When NaYOS (space group Pmm2) is calculated with DFT-PBEsol, the lowest optical phonon at the zone centre (negative if imaginary) is 101.2 cm⁻¹, the mean electronic relative permittivity is 3.806 and the long-wavelength refractive index (mean over directions) is 1.951.

When Hf2ZrNbO8 (space group Pmm2) ((001) plane strained biaxially by -2%) is calculated with PET-OMAD-S (machine-learned potential), the volume is 10.5 Å³/atom.

We ran PET-OMat-S (machine-learned potential) on ReRu (space group P3m1) and found that its shear modulus (Hill average) is 158.1 GPa, its Young's modulus (Hill average) is 404.8 GPa, its elastic constant C11 is 500.8 GPa, its elastic constant C12 is 221.6 GPa, its elastic constant C13 is 186.0 GPa and its elastic constant C33 is 576.4 GPa.

When L12 NbRh3 is calculated with DFT-PBE, the volume is 14.7 Å³/atom. In the lab, it shows a volume of 14.34 Å³/atom (diffraction).

When Pb4S3Se (space group Cmmm) (+3% biaxial strain in the (001) plane) is calculated with PET-OMat-S (machine-learned potential), the volume is 28.8 Å³/atom.

When InGaP2 (space group P3m1) is calculated with DFT-PBE, the formation energy is -0.28 eV/atom.

When NaNbO2 (space group R-3m) is calculated with DFT-PBE, the density of states within about 0.2 eV of the Fermi level is 0.356 states/eV per atom and the energy relative to the P3m1 structure is -373.9 meV/atom.

We ran PBE+D3(BJ) on 1T-NiTe2 (space group P-3m1) (-3% axial strain in the [0001] direction) and found that its lowest optical phonon at the zone centre (negative if imaginary) is 83.73 cm⁻¹.

When SrCu2Ga (space group R-3m) (+0.5% uniaxial strain along [0001]) is calculated with WC, the calculated band gap is 0.00 eV.

When MnFe2Pd4Ni5 (space group P4mm) is calculated with DFT-PBEsol, the volume is 12.3 Å³/atom.

We ran PBE+U on Li6MnO5 (space group I4mm) and found that its largest spin moment on one atom is 3.050 μB.

When α-CuInSe2 ((100) plane strained biaxially by +1.6%) is calculated with DFT-PBEsol, the volume is 24.3 Å³/atom. Experimentally, unstrained CuInSe2 (I-42d) has a volume of 24.26 Å³/atom (diffraction).

We ran DFT-PBEsol on klockmannite CuSe (+2.4% axial strain in the [0001] direction) and found that its mean transverse strain is -0.306 %.

When AuO2Cl (space group Cmcm) (at p = 1.5 GPa) is calculated with DFT-PBE, the density of states within about 0.2 eV of the Fermi level is 0.553 states/eV per atom.

We ran PET-OMat-S (machine-learned potential) on PtNiGeSi (space group Pm) ((100) plane strained biaxially by +1%) and found that its volume is 14.6 Å³/atom.

We ran PET-OMAD-S (machine-learned potential) on SnGe (space group I-4m2) and found that its volume is 22.5 Å³/atom.